Computed values

Compound; Space group; Case; observed; Functional; Result
Si5C7; Amm2; at 0.5 GPa; -; r2SCAN+rVV10; "unit-cell edge length a 6.697 Å; cell parameter along the b axis 2.847 Å; c-axis length 16.43 Å; ρ 2.380 g cm⁻³; mean distance to the closest neighbouring atom 1.605 Å; minimum first-shell distance around C 1.453 Å"
Tb3Mn3Sn8; #71; -; -; PBE; "unit-cell edge length a 4.443 Å; cell parameter along the b axis 11.49 Å; c-axis length 13.17 Å"
PbZnTe2; P-6m2; at 2 GPa; -; PBE+D3(BJ); "unit-cell edge length a 4.233 Å; c-axis length 16.98 Å; ρ 6.650 g cm⁻³; mean distance to the closest neighbouring atom 2.775 Å; minimum first-shell distance around Zn 2.561 Å; distance from Zn to its farthest first-shell neighbor 2.561 Å"
lautite (CuAsS); Pnma; +2.25% biaxial strain in the (001) plane; "CuAsS (Pnma): a = 11.347, b = 3.753, c = 5.453 Å (298 K, diffraction, on the paper's own axes); unstrained CuAsS (lautite, Pna21): density = 4.9 g/cm³ (measured)"; PBEsol; "unit-cell edge length a 11.52 Å; cell parameter along the b axis 3.843 Å; c-axis length 5.220 Å; ρ 4.904 g cm⁻³; mean distance to the closest neighbouring atom 2.278 Å; minimum first-shell distance around S 2.271 Å"
Mn4Pb2O9F2; #12; -; -; PBE+U; "unit-cell edge length a 14.29 Å; cell parameter along the b axis 3.825 Å; c-axis length 10.17 Å; ∠(a, c) of the conventional cell 132.7 degrees"
HfTi3Si4; #11; biaxially strained by -1.5% in the (001) plane; -; PBE; "unit-cell edge length a 6.548 Å; cell parameter along the b axis 3.628 Å; c-axis length 10.26 Å; ρ 5.920 g cm⁻³; mean distance to the closest neighbouring atom 2.495 Å; minimum first-shell distance around Si 2.369 Å"
beta-FeB; Pnma; -1.6% biaxial strain in the (001) plane; "FeB (Pnma): a = 5.51, b = 2.95, c = 4.06 Å (powder, room-temperature XRD, on the paper's own axes); unstrained FeB (Pnma): density = 6.706 g/cm³ (X-ray)"; PBEsol; "unit-cell edge length a 5.271 Å; cell parameter along the b axis 2.892 Å; c-axis length 4.024 Å; ρ 7.219 g cm⁻³; mean distance to the closest neighbouring atom 1.937 Å; minimum first-shell distance around B 1.778 Å"
PbVN2; #166; under 8 GPa; -; PBEsol; "unit-cell edge length a 2.951 Å; c-axis length 18.95 Å; ρ 9.978 g cm⁻³; mean distance to the closest neighbouring atom 2.177 Å; minimum first-shell distance around N 1.997 Å; distance from N to its farthest first-shell neighbor 1.997 Å"
Tl2NiSnTe4; I-42m; -; -; PBEsol; "unit-cell edge length a 8.349 Å; c-axis length 6.458 Å; ρ 8.090 g cm⁻³; mean distance to the closest neighbouring atom 2.735 Å"
BaBrI; #216; under 4 GPa; BaBrI (Pnma): density = 5.2 g/cm³ (single crystal, Eu-doped); PBEsol; "unit-cell edge length a 7.610 Å; ρ 5.186 g cm⁻³; mean distance to the closest neighbouring atom 3.295 Å; minimum first-shell distance around I 3.295 Å; distance from I to its farthest first-shell neighbor 3.295 Å; volume change -11.56 %"
Pb2ZrHfO6; Pmm2; -1% biaxial strain in the (001) plane; -; r2SCAN; "unit-cell edge length a 4.083 Å; cell parameter along the b axis 8.170 Å; c-axis length 4.275 Å; ρ 9.084 g cm⁻³; mean distance to the closest neighbouring atom 2.125 Å; minimum first-shell distance around Zr 1.975 Å"
TaCrC2; #187; under 20 GPa; -; PBE; "unit-cell edge length a 3.485 Å; c-axis length 4.141 Å; ρ 9.794 g cm⁻³; mean distance to the closest neighbouring atom 2.012 Å; minimum first-shell distance around Ta 2.012 Å; distance from Ta to its farthest first-shell neighbor 2.071 Å"
YBa2Cu3O7; #47; -; a = 3.814, b = 3.881, c = 11.639 Å (diffraction, on the paper's own axes), density = 6.4 g/cm³ (single crystal); PBEsol; "unit-cell edge length a 3.786 Å; cell parameter along the b axis 3.860 Å; c-axis length 11.50 Å; ρ 6.580 g cm⁻³; mean distance to the closest neighbouring atom 2.066 Å"
Hf2Ti3N5; #166; +1% [0001] uniaxial strain; -; PBEsol; "unit-cell edge length a 3.067 Å; c-axis length 37.61 Å; ρ 9.279 g cm⁻³; mean distance to the closest neighbouring atom 2.156 Å; minimum first-shell distance around Ti 2.123 Å; distance from Ti to its farthest first-shell neighbor 2.166 Å"
Ta2AsP; #187; ordering with P-6m2 symmetry, 25% of pairs unlike; -; PBE; "unit-cell edge length a 3.367 Å; c-axis length 6.826 Å; ρ 11.59 g cm⁻³; mean distance to the closest neighbouring atom 2.563 Å"
Hf3Ti2N5; #12; biaxially strained by -1.5% in the (100) plane; -; PBE; "unit-cell edge length a 10.50 Å; cell parameter along the b axis 3.102 Å; c-axis length 7.581 Å; ρ 10.78 g cm⁻³; mean distance to the closest neighbouring atom 2.171 Å; minimum first-shell distance around Hf 2.186 Å"
ZrTiO4; #119; -; ZrTiO4 (orthorhombic, Pbcn): density = 5.15 g/cm³ (theoretical density from unit cell); PBEsol; "unit-cell edge length a 3.883 Å; c-axis length 10.12 Å; ρ 4.418 g cm⁻³; mean distance to the closest neighbouring atom 1.980 Å"
Nb2Ti2CN3; #65; -2.25% [001] uniaxial strain; -; PBEsol; "unit-cell edge length a 6.172 Å; cell parameter along the b axis 8.683 Å; c-axis length 2.989 Å; ρ 6.959 g cm⁻³; mean distance to the closest neighbouring atom 2.130 Å; minimum first-shell distance around N 2.149 Å"
TaNb2VO10; Pm; +2% uniaxial strain along [010]; -; r2SCAN; "unit-cell edge length a 3.944 Å; cell parameter along the b axis 3.846 Å; c-axis length 12.55 Å; ρ 5.041 g cm⁻³; mean distance to the closest neighbouring atom 1.831 Å; minimum first-shell distance around V 1.600 Å"
In2GaBi3; C222; -1.6% biaxial strain in the (100) plane; -; PBEsol; "unit-cell edge length a 6.960 Å; cell parameter along the b axis 20.25 Å; c-axis length 4.695 Å; ρ 9.300 g cm⁻³; mean distance to the closest neighbouring atom 3.042 Å; minimum first-shell distance around In 3.050 Å"
CoNiSi4; #123; -2% [001] uniaxial strain; -; PBE; "unit-cell edge length a 3.836 Å; c-axis length 5.278 Å; ρ 4.918 g cm⁻³; mean distance to the closest neighbouring atom 2.320 Å; minimum first-shell distance around Si 2.317 Å; distance from Si to its farthest first-shell neighbor 2.712 Å"
Li5Cr2Ni5O12; C2; -; -; PBE+U; "unit-cell edge length a 5.024 Å; cell parameter along the b axis 8.902 Å; c-axis length 9.745 Å; ∠(a, c) of the conventional cell 100.8 degrees"
CsCl-type NiMn; -; -3% [111] uniaxial strain; unstrained NiMn (β, cubic, Pm-3m): a = 2.97 Å (powder, precipitate isolated from aged Fe-Ni-Mn martensite, X-ray diffraction); PBEsol; "unit-cell edge length a 2.859 Å; ρ 8.081 g cm⁻³; mean distance to the closest neighbouring atom 2.415 Å; minimum first-shell distance around Ni 2.415 Å; distance from Ni to its farthest first-shell neighbor 2.496 Å; ⟨ε_⊥⟩ 0.674 %"
NiGeAs; #216; -; -; LDA; "unit-cell edge length a 5.689 Å; ρ 7.442 g cm⁻³; mean distance to the closest neighbouring atom 2.463 Å"
SnSi7C8; P3m1; -; -; PBEsol; "unit-cell edge length a 3.137 Å; c-axis length 20.62 Å; ρ 3.886 g cm⁻³; mean distance to the closest neighbouring atom 1.895 Å"
SrTiGeO5; #14; biaxially strained by +1.2% in the (001) plane; SrTiGeO5 (P21/c): a = 6.785 Å (298 K, powder X-ray diffraction, on the paper's own axes); PBEsol; "unit-cell edge length a 6.871 Å; cell parameter along the b axis 9.157 Å; c-axis length 7.213 Å; ρ 4.634 g cm⁻³; mean distance to the closest neighbouring atom 1.865 Å; minimum first-shell distance around Sr 2.458 Å"
GaSb; -; -; a = 6.095 Å (sphalerite, 298 K), density = 5.619 g/cm³ (single crystal, 293 K); PBE; "unit-cell edge length a 6.217 Å; ρ 5.294 g cm⁻³; mean distance to the closest neighbouring atom 2.692 Å"
Ca2TiVO6; P4/mmm; -; -; PBEsol; "unit-cell edge length a 3.796 Å; c-axis length 7.614 Å; ρ 4.161 g cm⁻³; mean distance to the closest neighbouring atom 2.048 Å; minimum first-shell distance around Ti 1.898 Å; distance from Ti to its farthest first-shell neighbor 1.932 Å"
PbGe2SiS5; #8; -; -; PBE; "unit-cell edge length a 11.97 Å; cell parameter along the b axis 5.430 Å; c-axis length 8.678 Å; ρ 4.342 g cm⁻³; mean distance to the closest neighbouring atom 2.365 Å; ∠(a, c) of the conventional cell 132.8 degrees"
Hf2Ti2C3N; R-3m; -; -; PBEsol; "unit-cell edge length a 3.148 Å; c-axis length 30.50 Å; ρ 9.569 g cm⁻³; mean distance to the closest neighbouring atom 2.205 Å; minimum first-shell distance around Hf 2.211 Å; distance from Hf to its farthest first-shell neighbor 2.279 Å"
Ta4GeC3; #215; -; -; LDA; "unit-cell edge length a 4.995 Å; ρ 11.09 g cm⁻³; mean distance to the closest neighbouring atom 2.128 Å; minimum first-shell distance around Ge 2.506 Å; distance from Ge to its farthest first-shell neighbor 2.506 Å"
Ta7Fe6B2C6; #175; -; -; PBE; "unit-cell edge length a 9.465 Å; c-axis length 3.024 Å"